First-principles data

TaSiC2 (space group P63mc), neutral C vacancy (next to 1 Si and 3 Ta), 32-atom cell / GGA-PBEsol / density of states within about 0.4 eV of the Fermi level 0.342 states/eV per atom
cubic gallium monophosphide(110) surface, 11.7 Å film / GGA-PBE / surface energy 0.7 J/m² [expt.: surface energy 1.5 J/m² (single crystal, (110) face, indentation bend fracture)]
tetragonal Bi4 Cd1 Si2 Zn1 (space group I4̄, #82) / r2SCAN+SOC (remark: doubtful: it includes the strain energy of another functional's geometry) / formation energy 0.2 eV per atom
TaVC2 (space group P4/mmm), (110) surface, 8.7 Å film / PET-OMAD-S (machine-learned potential) / surface energy 1.4 J/m²
monoclinic H2 Na1 O2 Rb1 (space group Pm, #6), N dopant on an O site (N_O) (5-fold site), under +1% of biaxial strain in the (001) plane (on the ordered crystal's own axes), 1 in 12 / GGA-PBE / net spin moment of the cell 1 μB / largest spin moment on one atom 0.230 μB
ZrHf5C6 (space group C2/m) / GGA-PBEsol / volume 12 Å³ per atom
orthorhombic indium gallium aluminum antimonide (InGa₂AlSb₄) (space group Pmm2, #25), neutral antisite Al on the Ga sublattice (Al_Ga) (site 1 of 2), under -2.25% of biaxial strain in the (100) plane ({100} on the underlying tetragonal axes), 32-atom cell / GGA-PBEsol / mean outward shift of the defect site's first shell of neighbours 0.015 Å / largest shift of a host atom 0.016 Å
cubic zinc monosulfide, neutral interstitial Zn (Znᵢ), 32-atom cell, Zn-rich / DFT-LDA / formation energy 3.9 eV
monoclinic calcium cadmium bismuth oxide (CaCdBi₄O₁₂) (space group Pm, #6) / GGA-PBEsol / hole mass (harmonic mean over directions) 2.221 m_e / highest zone-centre vibration of the computed cell 618.7 cm⁻¹
trigonal Ga1 In2 S3 Se1 (space group P3m1, #156), two-dimensional crystal, 1 layer / DFT-LDA (remark: doubtful) / work function 4.7 eV
α-Ti (space group P63/mmc), (10-10) surface, 20.1 Å film / DFT-LDA (remark: doubtful: it includes the strain energy of another functional's geometry) / surface energy 2.3 J/m² [expt.: Ti (P63/mmc): mean surface energy 1.7 J/m²]
hexagonal tungsten mononitride(101̄0) surface (space group P6₃mc, #186), 7.5 Å film / GGA-PBE / density of states within about 0.4 eV of the Fermi level 0.560 states/eV per atom
ScIn2AlGa2N6 (space group Cm) / B3LYP / calculated widest gap near the Fermi level 2.844 eV / calculated gap between filled and empty levels 2.844 eV
Na3BiO4 (space group I-42m), (100) surface, 13.1 Å film / HSE06@PBE / calculated smallest direct gap 2.377 eV [expt.: bulk Na3BiO4 (monoclinic, P2/c): band gap 2.61 eV (powder)]
alumotantite (aluminum orthotantalate), neutral O vacancy (V_O) (next to 2 Al and 1 Ta), 48-atom cell / r2SCAN meta-GGA / mean outward shift of the defect site's first shell of neighbours -0.034 Å / largest shift of a host atom 0.112 Å
monoclinic Bi1 Sb3 Te6 (space group Cm, #8), two-dimensional crystal, 1 layer / PBE+D3 / electron affinity 4.1 eV